formula  symmetry  system  method  result  expt.
CuZr<sub>3</sub>Sc<sub>3</sub>Te<sub>2</sub>  P-62m  -  r2SCAN meta-GGA  states at the Fermi level per eV per atom of its element (Sc 3d) 0.74; states at the Fermi level per eV per atom of its element (Zr 4d) 0.84; states at the Fermi level per eV per atom of its element (Cu 3d) 0.11; states at the Fermi level per eV per atom of its element (Te 5s) 0.007; states at the Fermi level per eV per atom of its element (Te 5p) 0.038  -
stillwellite-type NdSiBO<sub>5</sub>  P3<sub>1</sub>  -  r2SCAN meta-GGA  electron mass (in the ab plane) 2.6 m_e; electron mass (along c) 2.1 m_e  -
ilmenite-type TaLiO<sub>3</sub>  R-3  -  HSE06 hybrid DFT  calculated band gap 6.1 eV  TaLiO3 (R3c): band gap = 4.5 eV (UV absorption edge)
InRhRuZr  F-43m  99Ru Mössbauer parameters  r2SCAN meta-GGA  isomer shift against Ru metal (Ru) -0.53 mm/s; quadrupole coupling (Ru) 0.00 mm/s  -
NbCuK<sub>2</sub>S<sub>4</sub>  Fddd  -  r2SCAN+rVV10  quadrupole coupling size (Cu) 8.25 MHz; highest NQR line (Cu) 4.30 MHz; field gradient Vzz (Nb) -5.08 ×10²¹ V/m²; field gradient's asymmetry (Nb) 0.70; quadrupole coupling size (Nb) 39.3 MHz; highest NQR line (Nb) 6.29 MHz  -
CoPd3  P63/mmc  -  r2SCAN meta-GGA  net magnetic moment 0.8 μB per atom  CoPd3 (alloy, Fm-3m): saturation moment per atom = 0.85 μB (magnetic induction)
SnSc<sub>4</sub>O  C2/c  -  r2SCAN meta-GGA  field gradient Vzz (Sn) 24.0 ×10²¹ V/m²; field gradient's asymmetry (Sn) 0.22; field gradient Vzz (O) -0.65 ×10²¹ V/m²; field gradient's asymmetry (O) 0.79; quadrupole coupling size (O) 0.401 MHz; highest NQR line (O) 0.110 MHz  -
PbS  P6<sub>3</sub>/mmc  -  r2SCAN+rVV10  electrons per atom (filled shells, Pb 6s) 1.9; band centre from the valence band top (filled shells, Pb 6s) -7.35 eV; electrons per atom (filled shells, Pb 6p) 1.5; electrons per atom (filled shells, S 3p) 4.7; band centre from the valence band top (filled shells, S 3p) -2.56 eV  -